Simulation summary

Q: What does PET-OMATPES (a learned potential that was trained on r²SCAN), at its own relaxed structure and not DFT's give for tetragonal BMn2 in I4/mcm?
A: The ΔHf is -0.3 eV atom⁻¹.
Experimentally, BMn2 (I4/mcm) has a formation enthalpy of -91.6 kJ/mol, or -0.316 eV/atom (tetragonal, 298 K).

Q: What does revPBE+D3 give for CTGS (Ca3Ga3O14Si2Ta)?
A: The computed energy gap is 4.1 eV.

Q: What does r²SCANh give for PdSe in P42/mbc?
A: The unit cell dimension a is 11.648 Å and the lattice constant c is 7.047 Å.
In the lab, it shows a = 11.565, c = 6.998 Å.

Task: estimate the revPBE result for fluorite-type AuGa2.
Answer: second-order elastic constant C33 76.5 GPa, second-order elastic constant C44 22.5 GPa and second-order elastic constant C66 22.5 GPa

Task: estimate the r²SCAN+U result for fluorite O2U.
Answer: U spin magnetic moment ms 1.70 μ_B
Experimentally, it has an ordered moment of 1.8 μB (for U, neutron diffraction).

Q: What does QSGW with the vertex give for monoclinic CsSbSe2 in P2_1/c (using the r2SCAN-rVV10 relaxed structure)?
A: The computed smallest direct gap is 2.76 eV.

Q: What does vdW-DF3-opt2 give for Pt?
A: The P-wave velocity is 4.02 km/s, the shear sound velocity is 1.62 km/s and the Debye temperature TD is 220 K.
In the lab, it shows a longitudinal speed of sound of 3.96 km/s (298 K), a transverse speed of sound of 1730 m/s (293 K) and a Debye temperature of 225 K (fcc, 298 K).

Task: estimate the hybrid DFT (HSE06) result for AgTe in Pnma (on the r2SCAN+rVV10 structure).
Answer: computed energy gap 0.8 eV
As measured, it has a band gap of 0.73 eV (orthorhombic).

Task: estimate the r²SCAN+rVV10 result for tetragonal MnSn2 in I4/mcm.
Answer: cohesive energy E_coh 3.50 eV atom⁻¹

Q: What does SCAN give for monoclinic O3Pb2 in P2_1/c?
A: The ΔHf is -1.0 eV atom⁻¹.
Experiment gives O3Pb2 (P21/c) a formation enthalpy of -491.7 kJ/mol (298 K).

Task: estimate the DFT (PBEsol) result for elpasolite AgBiBr6Cs2.
Answer: unit cell dimension a 11.188 Å
Experiment gives it a = 11.29 Å (293 K, powder X-ray diffraction).

Task: estimate the hybrid DFT (HSE06) result for perovskite O3TiY in Pnma.
Answer: computed smallest direct gap 2.18 eV
Experimentally, it has a band gap of 1.0 eV (Mott gap, approximate).

Q: What does PBE+U give for DyVO4 in I41/amd?
A: The average volume per atom is 14 Å³/atom.
As measured, it has a volume of 13.42 Å³/atom (diffraction).

Q: What does DFT (r2SCAN) give for half-Heusler TiNiSn in F-43m?
A: The ΔHf is -0.6 eV atom⁻¹.

Task: estimate the AM05 result for NiCr2O4 in Fd-3m.
Answer: Ni spin magnetic moment ms 1.19 μ_B and Cr spin magnetic moment ms 2.16 μ_B
In the lab, NiCr2O4 (Fddd) shows an ordered moment of 1.83 μB (for Ni, 2 K, neutron powder diffraction) and an ordered moment of 1.49 μB (for Cr, 2 K, neutron powder diffraction).

Q: What does OFR2 give for Tl6SeI4 in P4/mnc?
A: The ΔHf is -0.6 eV atom⁻¹.
Experiment gives it a formation enthalpy of -609.7 kJ/mol (298 K, EMF).